Computed values

PBEsol gives hexagonal Ta3AlC2 (tantalum aluminum carbide) [P63/mmc] (uniaxial [1-100] strain of +1%) (remark: without LO-TO splitting) a highest Γ-point phonon frequency of 703 1/cm.
PBEsol predicts that orthorhombic La-Rh-Ni compound LaRhNi [Imma] (remark: without LO-TO splitting) has a highest Γ-point phonon frequency of 251 1/cm.
PET-OMAD-S (machine-learned potential) gives cubic Ca-Cd-La compound CaCd2La [Fm-3m] (remark: without LO-TO splitting) a highest Γ-point phonon frequency of 152 1/cm.
PBEsol predicts that rhombohedral Cs2K2ZnP2 (cesium potassium zinc phosphide) [R-3m] ((11-20) plane strained biaxially by +0.75%) (remark: without LO-TO splitting) has a highest Γ-point phonon frequency of 405 1/cm.
r2SCAN predicts that TiAgAl2 [P-6m2] (remark: without LO-TO splitting) has a highest Γ-point phonon frequency of 335 1/cm.
PBEsol gives hexagonal Sr-Ag compound SrAg5 [P6/mmm] (remark: without LO-TO splitting) a highest Γ-point phonon frequency of 199 1/cm.
PBEsol gives orthorhombic Ge1 S2 [Fdd2] (uniaxial [010] strain of -1.6%) (remark: without LO-TO splitting) a highest Γ-point phonon frequency of 428 1/cm.
PBEsol predicts that hexagonal ScTi2B6 (scandium titanium boride) [P6/mmm] (remark: without LO-TO splitting) has a highest Γ-point phonon frequency of 911 1/cm.
PET-OMat-S (machine-learned potential) predicts that TaAu [P4/nmm] (on the lattice of TaPt) (remark: without LO-TO splitting) has a highest Γ-point phonon frequency of 160 1/cm.
PBEsol gives orthorhombic YWO4 (yttrium tungsten oxide) [Cmmm] ((001) plane strained biaxially by -1%) (remark: without LO-TO splitting) a highest Γ-point phonon frequency of 815 1/cm.
GFN1-xTB (tight binding) gives alpha-Ti [P63/mmc] ((10-10) plane strained biaxially by +1.2%) (remark: without LO-TO splitting) a highest Γ-point phonon frequency of 296 1/cm.
PBEsol gives tetragonal Hf-Rh-Ga compound HfRh6Ga [P4/mmm] (remark: without LO-TO splitting) a highest Γ-point phonon frequency of 226 1/cm.
BEEF-vdW predicts that L12 Fe3Ge (uniaxial [111] strain of -2%) (remark: without LO-TO splitting) has a highest Γ-point phonon frequency of 286 1/cm.
r2SCAN gives B1 CaO ([110], [001] shear strain component = +3%) (remark: without LO-TO splitting) a highest Γ-point phonon frequency of 293 1/cm. In the lab, unstrained CaO (Fm-3m) shows a highest zone-centre phonon of 311 cm⁻¹.
r²SCAN+D3(BJ) gives VWSe3Te [P3m1] (remark: without LO-TO splitting) a highest Γ-point phonon frequency of 351 1/cm.
PBEsol+SOC gives trigonal In2GaAlP4 (indium gallium aluminum phosphide) [P3m1] (under 8 GPa pressure) (remark: without LO-TO splitting) a highest Γ-point phonon frequency of 480 1/cm.
r2SCAN predicts that orthorhombic RuWO5 (ruthenium tungsten oxide) [Amm2] (remark: without LO-TO splitting) has a highest Γ-point phonon frequency of 907 1/cm.
r2SCAN predicts that tetragonal K3AgBr2 (potassium silver bromide) [I4/mmm] (remark: without LO-TO splitting) has a highest Γ-point phonon frequency of 120 1/cm.
PBEsol predicts that AgCd2GaSe4 [I-4] (remark: without LO-TO splitting) has a highest Γ-point phonon frequency of 237 1/cm.
PBEsol predicts that hexagonal Cl1 F2 Na1 [P63/mmc] (remark: without LO-TO splitting) has a highest Γ-point phonon frequency of 607 1/cm.
r2SCAN gives Be2Cd3STe4 [Imm2] (at 8 GPa) (remark: without LO-TO splitting) a highest Γ-point phonon frequency of 610 1/cm.
r2SCAN gives tetragonal Sr-Hg-Sn compound SrHg2Sn2 [I4/mmm] (remark: without LO-TO splitting) a highest Γ-point phonon frequency of 139 1/cm.
PBEsol gives tetragonal Cd2 Hg1 S1 Te2 [I-4m2] (remark: without LO-TO splitting) a highest Γ-point phonon frequency of 232 1/cm.
PBEsol gives BeMg4S4Te [R3m] (remark: without LO-TO splitting) a highest Γ-point phonon frequency of 594 1/cm.